Calculated properties

* pyrite-type OsSe₂, bismuth substitutional on selenium, 1 of 16 replaced: PW91 (remark: doubtful) density of states N(E) averaged over approximately EF ± 0.4 eV 0.260 states/eV per atom
* vacancy-ordered double perovskite Cs₂SnCl₆, (110) slab, thickness t = 3.7 Å: HSE06@PBE CBM depth below vacuum 3.50 eV
* WGeSi (space group I4mm, #107): DFT-r2SCAN (remark: doubtful: the average over energy may be far from the value at the Fermi level itself, and can even change the other way) density of states N(E) averaged over approximately EF ± 0.4 eV 0.147 states/eV per atom
* Ga₄GeS₈ (space group C2/m, #12), arsenic substitutional on sulfur (next to 2 Ga and 1 Ge), 1 of 24 replaced: DFT-PBE calculated max. energy gap near EF 0.241 eV, calculated energy separation between the highest filled and lowest empty states 0.241 eV
* SnGe₅ (space group P3m1, #156): LAK density of states N(E) averaged over approximately EF ± 0.4 eV 0.040 states/eV per atom
* BeZn2S3 (space group P3m1): HSE06@PBE calculated max. energy gap near EF 4.026 eV, calculated energy separation between the highest filled and lowest empty states 4.026 eV
* Mg₂Hg₂ZnTe₅ (space group Cm, #8), neutral interstitial magnesium, 30-atom simulation cell: DFT-PBEsol max. displacement of host atoms 2.666 Å
* Ga₃PAs₂ (space group Pmn2₁, #31), (100) slab, thickness t = 4.0 Å: HSE06@PBE CBM depth below vacuum 3.42 eV
* ordered Sn₀.₅Ge₀.₅S₂ (space group I4₁/a, #88), 2D slab, 3-layer-thick film: HSE06@PBE ionization potential (IP) 6.53 eV
* Ta3Br8 (space group P-3m1), sheet, 1 layer: PBE+D3(BJ) E_vac − EF 4.06 eV
* C49-TiSi₂, (001) slab, thickness t = 3.6 Å: DFT-PBEsol mean nearest-neighbour distance 2.442 Å, slab thickness between the outermost nuclei 1.975 Å, minimum interatomic distance 2.362 Å
* CaCu5-type LaCu₅, hafnium substitutional on lanthanum, doped with 16.7% hafnium: rev-vdW-DF2 density of states N(E) averaged over approximately EF ± 0.4 eV 0.591 states/eV per atom
* NbNiSi (space group F-43m, #216), iron substitutional on niobium, 1 of 8 replaced: DFT-r2SCAN (remark: doubtful: it includes the strain energy of another functional's geometry) substitution energy E_sub 0.39 eV
* alpha-quartz SiO₂: rigid-ion Morse (force field) V/N 12.7 Å³ per atom [observed: volume = 12.56 Å³/atom (diffraction)]
* TaCo2Cu (space group P3m1), (11-20) surface, 4.0 Å film: EAM (force field) surface energy γ 2.04 J/m^2
* ordered Hf₀.₅Zr₀.₅O₂ (space group P2₁, #4), (100) slab, thickness t = 5.0 Å: SevenNet-l3i5+D3(BJ) (machine-learned potential) surface energy γ 1.74 J/m^2